DFT results

## LaCuSeTe (space group R-3m, #166)
evGW@r2SCAN results
calculated E_g (direct): 1.447 eV

## MgZnO2 (space group Cmmm, #65)
HSE06+BSE results
refractive index at λ = 589 nm from the Bethe–Salpeter equation: 1.915

## SnTeHBr (space group R3m, #160)
HSE06+D3(BJ) results
cell volume per atom: 22 Å³ per atom

## chalcopyrite silver aluminum disulfide, under 0.5 GPa
HSE06 results
calculated E_g (direct): 2.871 eV
experimental value: AgAlS2 (I-42d) at ambient pressure: band gap = 3.13 eV (single crystal, room-temperature gap)

## Mn3ZnO4 (space group P-43m, #215)
r2SCAN results
remark: not the ground state
DOS within ~0.4 eV of E_F: 0.146 states/eV per atom
spin polarisation of the electronic states near the Fermi level: 98.97 %
largest normal-mode wavenumber at the simulation cell's Brillouin-zone center: 509.3 cm^-1
maximum local spin moment: 4.220 μ_B
formation energy referenced to the F-43m phases of ZnO and MnO: -9.447 meV per atom

## RbKAuAs (space group P2_1/m, #11), biaxially strained by -2.25% in the (010) plane, cell otherwise fixed
PBEsol results
remark: doubtful
mean high-frequency relative permittivity: 7.363
directionally averaged long-wavelength refractive index: 2.713

## Ba7CaCd2 (space group P1)
optB88-vdW results
DOS within ~0.4 eV of E_F: 1.312 states/eV per atom

## ZrRu2Si2 (space group I4/mmm, #139)
r2SCAN results
DOS within ~0.2 eV of E_F: 0.342 states/eV per atom
free-carrier plasma energy averaged over all directions: 5.146 eV
ab-plane unscreened plasma frequency: 4.519 eV
Drude ħω_p (c-axis component): 6.212 eV
directionally averaged resistivity–mean free path product: 13.34 10⁻¹⁶ Ω m²
basal-plane ρλ: 16.14 10⁻¹⁶ Ω m²

## HfMgB4 (space group P6/mmm), 1 + 1 superlattice
PBEsol results
DOS within ~0.4 eV of E_F: 0.136 states/eV per atom
modulus of rigidity (Hill average): 145.0 GPa
VRH Young's modulus: 346.2 GPa
second-order elastic constant C11: 543.7 GPa
second-order elastic constant C12: 38.41 GPa
second-order elastic constant C13: 57.00 GPa

## Cd2HgSe2Te (space group Cm, #8)
Stillinger-Weber (force field) results
cell volume per atom: 30 Å³ per atom

## akimotoite (magnesium metasilicate) (space group R-3, #148)
HSE06 results
calculated energy gap: 8.2 eV
experimental value: MgSiO3 (enstatite, Pbca): band gap = 8.8 eV (300 K, normal-incidence specular reflectance)

## Pb2CuO4 (space group I4/mmm)
HSE06 results
DOS within ~0.2 eV of E_F: 0.241 states/eV per atom